DFT results

Q: What does WC give for LiScNiSn (F-43m)?
A: The lowest optical phonon at the zone centre (negative if imaginary) is 165.3 cm⁻¹.

Task: estimate the r²SCAN+D3(BJ)-ATM result for monoclinic AgCdGaSe3 (Cm) (remark: doubtful).
Answer: hole mass (harmonic mean over directions) 0.802 m_e

Q: What does DFT (LDA) give for orthorhombic W2SiGe (Cmmm)?
A: The volume is 14.6 Å³/atom.

Q: What does DFT-PBEsol give for orthorhombic AgNi2Au2Sn (Imm2) (remark: doubtful: the cell and its end members may not have kept one structure)?
A: The energy of mixing from AgNi4Sn and AgAu4Sn in the F-43m structure is 34.96 meV/atom.

Task: estimate the DFT-PBEsol result for orthorhombic Mg2NiO3 (Immm).
Answer: shear modulus (Hill average) 112.0 GPa, Young's modulus (Hill average) 277.1 GPa, largest spin moment on one atom 1.450 μB, Poisson's ratio (Hill average) 0.237, longitudinal speed of sound in a polycrystal 8.314 km/s and transverse speed of sound in a polycrystal 4.878 km/s

Q: What does MACE-MPA-0 (machine-learned potential) give for hexagonal yttrium dialuminide (P6/mmm)?
A: The lowest optical phonon at the zone centre (negative if imaginary) is 143.4 cm⁻¹.

Q: What does DFT-PBEsol give for Cs4AuCuAs2 (C2/m) (at 6 GPa)?
A: The volume is 27.8 Å³/atom.

Task: estimate the DFT-r2SCAN result for monoclinic PdNb2S4Se2 (C2/m).
Answer: calculated band gap 0.00 eV

Q: What does PET-OMat-S (machine-learned potential) give for B2 NiMn (+0.8% uniaxial strain parallel to [110])?
A: The energy relative to the unstrained cell is 0.297 meV/atom and the uniaxial stress, positive in tension is 1.018 GPa.

Q: What does CHGNet 0.3.0 (machine-learned potential) give for full-Heusler Co2MnSb (under 3 GPa) (remark: without LO-TO splitting)?
A: The highest zone-center phonon is 153 cm-1.

Q: What does PET-OMat-S (machine-learned potential) give for SrZnTeO5 (C2/c)?
A: The volume is 14.2 Å³/atom.

Q: What does PET-OMAD-S (machine-learned potential) give for monoclinic Pb2CdSnSe4 (P2/m)?
A: The shear modulus (Hill average) is 21.42 GPa, the Young's modulus (Hill average) is 56.57 GPa, the Poisson's ratio (Hill average) is 0.320, the longitudinal speed of sound in a polycrystal is 3.265 km/s, the transverse speed of sound in a polycrystal is 1.678 km/s and the elastic Debye temperature is 188.3 K.

Task: estimate the DFT-r2SCAN result for Ga3BAsSb2P (Pm).
Answer: volume 22.2 Å³/atom

Q: What does PBEsol+D3(BJ) give for Zn5SeTe4 (Imm2)?
A: The hole mass (harmonic mean over directions) is 0.211 m_e.

Task: estimate the HSE12 result for MgGaAlSeS2Te (P1) (+0.8% biaxial strain in the (001) plane).
Answer: volume 25.7 Å³/atom

In experiments on HgS (F-43m), the volume is 25.05 Å³/atom (diffraction).
Task: estimate the PET-OMAD-S (machine-learned potential) result for wurtzite HgS (P63mc).
Answer: volume 25.3 Å³/atom

As measured, MoS2 (P63/mmc) has a highest zone-centre phonon of 470 cm⁻¹ (300 K, infrared reflectivity).
Q: What does r²SCAN+D3(BJ) give for 3R-molybdenum disulfide (remark: without LO-TO splitting)?
A: The highest zone-center phonon is 471 cm-1.

Task: estimate the r²SCAN+D3(BJ) result for rhombohedral tungsten disulfide (+3% isotropic strain within the (0001) plane).
Answer: strain normal to the (0001) plane -1.495 %

Q: What does r²SCAN-L give for tetragonal Pd2Cu2Zn (I4/mmm)?
A: The volume is 13.5 Å³/atom.

Q: What does rVV10 give for trigonal ZrSn2S4Se2 (P3m1) (+1.5% uniaxial strain parallel to [11-20])?
A: The lowest optical phonon at the zone centre (negative if imaginary) is 21.22 cm⁻¹.

Q: What does DFT-HSE06 give for orthorhombic Nb2IrCo5 (Amm2)?
A: The volume is 12.1 Å³/atom.

Task: estimate the MACE-MPA-0 (machine-learned potential) result for In5P4Sb (Cm) (remark: without LO-TO splitting).
Answer: highest zone-center phonon 317 cm-1

Task: estimate the DFT-PBEsol result for orthorhombic RaBe2AsP (Cmcm).
Answer: calculated band gap 0.22 eV

Task: estimate the B3LYP result for monoclinic SnZrPb2O7 (C2).
Answer: calculated smallest direct gap 2.361 eV